Simulation summary

When orthorhombic CdMgSSe (Pmm2, #25) is calculated with GW (G0W0 from PBE), the computed smallest valence-to-conduction band gap at the same k-point is 2.788 eV. We ran revPBE+D3(BJ) on hexagonal LaCl₃ (+2.4% biaxial strain in the (0001) plane) and found that its strain energy E_s is 3.741 meV/atom and its average in-plane stress (tensile positive) is 0.934 GPa. When CsCl-type RuSc (+1.5% biaxial strain in the (001) plane) is calculated with PBE, the density is 7.172 g/cc, the avg. NN distance r_NN is 2.801 Å, the shortest center-to-vertex distance in the Ru coordination polyhedron is 2.801 Å, the longest Ru–neighbour distance in the first coordination sphere is 2.801 Å and the out-of-plane strain normal to (001) is -1.082 %. In experiments on unstrained RuSc (B2, Pm-3m), the density is 7.4 g/cm³. We ran AM05 on orthorhombic MnS₂ (Pnnm, #58) and found that its computed bandgap energy is 0.00 eV. As measured, MnS2 (Pa-3) has a band gap of 2.0 eV (approximate value quoted from Zhou et al.). We ran PBE+U on CaCoP2O7 (P-1) and found that its magnetic moment is 0.00 μ_B/atom. When cubic BiPdAuIn (F4̄3m, #216) (on the lattice of InAuPdSn) is calculated with LDA, the computed bandgap energy is 0.00 eV. When an ultrathin sheet of ZnGeCl₆ is calculated with r2SCAN, the ionisation energy is 8.04 eV. When chalcostibite-type CuSbSe₂ is calculated with PBE+D3(BJ), the computed bandgap energy is 0.41 eV. Experimentally, CuSbSe2 (Pnma) has a band gap of 1.09 eV. We ran PBE on tetragonal ZrRuSr₂O₆ (P4/mmm, #123) (at 8 GPa) and found that its unit cell dimension a is 4.014 Å, its c-axis length is 8.027 Å, its density is 5.951 g/cc, its avg. NN distance r_NN is 2.147 Å and its mean bond length between the Zr site and its 6 nearest neighbours is 2.024 Å. When hexagonal Mo₃WS₈ (P6̄m2, #187) is calculated with GFN1-xTB (tight binding) (remark: doubtful: it relaxed to a cell whose proportions differ from the given one's by over 8%), the computed bandgap energy is 0.69 eV. When hexagonal MoSSe (P6̄m2, #187) (at 2 GPa) is calculated with PBE+D3(BJ) (remark: without LO-TO splitting), the highest-frequency Γ mode without LO–TO splitting is 461 cm-1. As measured, MoSSe (P3m1) has a highest zone-centre phonon of 442 cm⁻¹ (film, 1 layer, 10 K, Raman). We ran r2SCAN on Sn2ZrTiO4S2 (I4mm) (remark: doubtful: it includes the strain energy of another functional's geometry) and found that its enthalpy of formation is -2.09 eV atom⁻¹. We ran PBEsol on monoclinic In₃Ga₂ScN₆ (C2/m, #12) and found that its hole effective mass m_h* harmonically averaged over directions is 0.601 mₑ. When RuAg (Cmmm) (at 9 GPa) is calculated with PBEsol, the longest Ru–neighbour distance in the first coordination sphere is 2.731 Å and the volumetric strain is -4.111 %. We ran PET-OMAD-S+D3(BJ) (machine-learned potential) on MgSnN2 (R3m) and found that its bulk modulus B is 127 GPa. When orthorhombic Al₂InN₃ (Immm, #71) is calculated with PBE, the mean atomic volume is 10.1 A^3/atom.